First-principles data

DFT-PBEsol gives Cs2CdPbBr6 (space group Fm-3m) an elastic constant C44 of 6.19 GPa, a Poisson's ratio (Hill average) of 0.331, a longitudinal speed of sound in a polycrystal of 2.814 km/s, a transverse speed of sound in a polycrystal of 1.416 km/s and an elastic Debye temperature of 142.4 K.
MACE-MPA-0 (machine-learned potential) predicts that Al2InGaO6 (space group R3) has an elastic constant C44 of 85.74 GPa, a Poisson's ratio (Hill average) of 0.291, a longitudinal speed of sound in a polycrystal of 7.628 km/s, a transverse speed of sound in a polycrystal of 4.140 km/s and an elastic Debye temperature of 637.3 K.
MACE-MPA-0 (machine-learned potential) predicts that BaFe2PBi (space group I4mm, tetragonal) has an elastic constant C44 of 37.04 GPa.
MACE-MPA-0 (machine-learned potential) predicts that CrFePt3Ni3 (space group P-4m2, tetragonal) has an elastic constant C44 of 115.8 GPa, a Poisson's ratio (Hill average) of 0.311, a longitudinal speed of sound in a polycrystal of 4.973 km/s, a transverse speed of sound in a polycrystal of 2.605 km/s and an elastic Debye temperature of 366.2 K.
PET-OMAD-S (machine-learned potential) predicts that MoRu11 (space group R32, rhombohedral) has an elastic constant C44 of 163.7 GPa.
PET-OMAD-S (machine-learned potential) predicts that SnSiC2 (space group R3m) has an elastic constant C44 of 91.12 GPa.
DFT-PBEsol gives Ru3Pt (space group Pm-3m, cubic) an elastic constant C44 of 254.7 GPa, a Poisson's ratio (Hill average) of 0.241, a longitudinal speed of sound in a polycrystal of 6.392 km/s, a transverse speed of sound in a polycrystal of 3.733 km/s and an elastic Debye temperature of 515.1 K.
PET-OMat-S (machine-learned potential) gives Ru2PtNi (space group P3m1, trigonal) an elastic constant C44 of 69.92 GPa, a Poisson's ratio (Hill average) of 0.327, a longitudinal speed of sound in a polycrystal of 5.226 km/s, a transverse speed of sound in a polycrystal of 2.650 km/s and an elastic Debye temperature of 370.1 K.
MACE-MPA-0 (machine-learned potential) gives Ba2LaTi3O8 (space group P4/mmm, tetragonal) an elastic constant C44 of 71.22 GPa, a Poisson's ratio (Hill average) of 0.275, a longitudinal speed of sound in a polycrystal of 6.339 km/s, a transverse speed of sound in a polycrystal of 3.530 km/s and an elastic Debye temperature of 489.5 K.
GFN1-xTB (tight binding) gives Al7P6As (space group R3m, rhombohedral) an elastic constant C44 of 31.95 GPa, a Poisson's ratio (Hill average) of 0.275, a Vickers hardness (empirical estimate) of 5.506 GPa, a longitudinal speed of sound in a polycrystal of 6.877 km/s, a transverse speed of sound in a polycrystal of 3.832 km/s and an elastic Debye temperature of 457.0 K.
PET-OMat-S (machine-learned potential) predicts that IrCuAl4 (space group P4/mmm) has an elastic constant C44 of 44.84 GPa, a Poisson's ratio (Hill average) of 0.319, a longitudinal speed of sound in a polycrystal of 5.487 km/s, a transverse speed of sound in a polycrystal of 2.831 km/s and an elastic Debye temperature of 367.1 K.
SevenNet-0 (machine-learned potential) predicts that Mg2SnSiAs4 (space group I-4) has an elastic constant C44 of 17.81 GPa.
PET-OMat-S (machine-learned potential) gives MgCdO2 (space group P4/mmm, tetragonal) an elastic constant C44 of 70.76 GPa, a Poisson's ratio (Hill average) of 0.296, a longitudinal speed of sound in a polycrystal of 6.128 km/s, a transverse speed of sound in a polycrystal of 3.297 km/s and an elastic Debye temperature of 478.2 K.
DFT (LDA) gives WC-type zirconium monosulfide an elastic constant C44 of 150.4 GPa, a Poisson's ratio (Hill average) of 0.247, a longitudinal speed of sound in a polycrystal of 7.000 km/s, a transverse speed of sound in a polycrystal of 4.055 km/s and an elastic Debye temperature of 520.8 K.
SevenNet-0 (machine-learned potential) predicts that AuInSeTe (space group R3m, rhombohedral) has an elastic constant C44 of 3.34 GPa, a Poisson's ratio (Hill average) of 0.370, a longitudinal speed of sound in a polycrystal of 2.200 km/s, a transverse speed of sound in a polycrystal of 0.999 km/s and an elastic Debye temperature of 106.2 K.
PET-MAD-S 1.6 (machine-learned potential) predicts that Ag2CuSn (space group P-6m2) has an elastic constant C44 of 12.03 GPa, a Poisson's ratio (Hill average) of 0.412, a longitudinal speed of sound in a polycrystal of 3.391 km/s, a transverse speed of sound in a polycrystal of 1.314 km/s and an elastic Debye temperature of 168.7 K.
MACE-MPA-0 (machine-learned potential) predicts that HfSnSi2O8 (space group I-4m2, tetragonal) has an elastic constant C44 of 85.30 GPa.
SevenNet-0+D3(BJ) (machine-learned potential) predicts that indium(II) telluride (InTe) (space group R3m, rhombohedral) has an elastic constant C44 of 3.17 GPa.
PET-MAD-S 1.6 (machine-learned potential) gives TaSiC2 (space group P63mc, hexagonal) an elastic constant C44 of 76.81 GPa.
GFN1-xTB (tight binding) gives Sn6N (space group P-31c) an elastic constant C44 of 78.86 GPa.
MACE-MPA-0 (machine-learned potential) predicts that Zr3C (space group R-3c) has an elastic constant C44 of 43.89 GPa.
DFT-PBEsol gives wurtzite indium monoantimonide (remark: doubtful) an elastic constant C44 of 15.96 GPa, a Poisson's ratio (Hill average) of 0.314, a Vickers hardness (empirical estimate) of 2.755 GPa, a longitudinal speed of sound in a polycrystal of 3.441 km/s, a transverse speed of sound in a polycrystal of 1.794 km/s and an elastic Debye temperature of 183.3 K. Measurements on InSb (F-43m) find a Knoop hardness of 2.2 GPa, a longitudinal speed of sound of 3.59 km/s (293 K), a transverse speed of sound of 1.91 km/s (293 K) and a Debye temperature of 205 K. Measurements on InSb (sphalerite, F-43m) find a Poisson's ratio of 0.27.
DFT-PBE predicts that GaAl2P2Sb (space group P3m1, trigonal) has an elastic constant C44 of 34.81 GPa, a Poisson's ratio (Hill average) of 0.250, a Vickers hardness (empirical estimate) of 5.772 GPa, a longitudinal speed of sound in a polycrystal of 5.679 km/s, a transverse speed of sound in a polycrystal of 3.280 km/s and an elastic Debye temperature of 376.1 K.
SevenNet-l3i5+D3(BJ) (machine-learned potential) gives Cu2InAlO4 (space group P-3m1, trigonal) an elastic constant C44 of 25.17 GPa.
PET-OMat-S (machine-learned potential) gives In3AlGa2Sb6 (space group P31m, trigonal) an elastic constant C44 of 18.11 GPa, a Poisson's ratio (Hill average) of 0.273, a Vickers hardness (empirical estimate) of 3.214 GPa, a longitudinal speed of sound in a polycrystal of 3.639 km/s, a transverse speed of sound in a polycrystal of 2.032 km/s and an elastic Debye temperature of 209.3 K.
PET-OMat-S (machine-learned potential) gives CdHgSnS4 (space group I-4, tetragonal) an elastic constant C44 of 18.48 GPa.
DFT-PBE gives L12 NbRu3 an elastic constant C44 of 171.0 GPa, a Poisson's ratio (Hill average) of 0.293, a longitudinal speed of sound in a polycrystal of 6.303 km/s, a transverse speed of sound in a polycrystal of 3.413 km/s and an elastic Debye temperature of 462.4 K.
PET-OMat-S (machine-learned potential) predicts that In2GaAlSb4 (space group R3m) has an elastic constant C44 of 18.78 GPa.
PET-OMAD-S+D3(BJ) (machine-learned potential) gives Sn3TiS2Se6 (space group P-3m1, trigonal) an elastic constant C44 of 18.29 GPa and a Poisson's ratio (Hill average) of 0.267.
MACE-MPA-0 (machine-learned potential) predicts that In2Ga2AlN5 (space group R-3m, rhombohedral) has an elastic constant C44 of 99.93 GPa, a Poisson's ratio (Hill average) of 0.274, a longitudinal speed of sound in a polycrystal of 6.896 km/s, a transverse speed of sound in a polycrystal of 3.849 km/s and an elastic Debye temperature of 578.4 K.
MACE-MPA-0 (machine-learned potential) predicts that Mg2HgZn2O5 (space group R3m, rhombohedral) has an elastic constant C44 of 24.12 GPa, a Poisson's ratio (Hill average) of 0.358, a longitudinal speed of sound in a polycrystal of 5.126 km/s, a transverse speed of sound in a polycrystal of 2.408 km/s and an elastic Debye temperature of 340.1 K.
CHGNet 0.3.0 (machine-learned potential) predicts that hcp aluminium has an elastic constant C44 of 9.02 GPa, a Poisson's ratio (Hill average) of 0.401, a longitudinal speed of sound in a polycrystal of 5.151 km/s, a transverse speed of sound in a polycrystal of 2.091 km/s and an elastic Debye temperature of 276.2 K. As measured, Al (Fm-3m) has a Poisson's ratio of 0.345 (293 K, isotropic aggregate), a longitudinal speed of sound of 6300 m/s (mean value), a transverse speed of sound of 3.08 km/s (293 K, isotropic solid) and a Debye temperature of 428 K (referred to 0 K).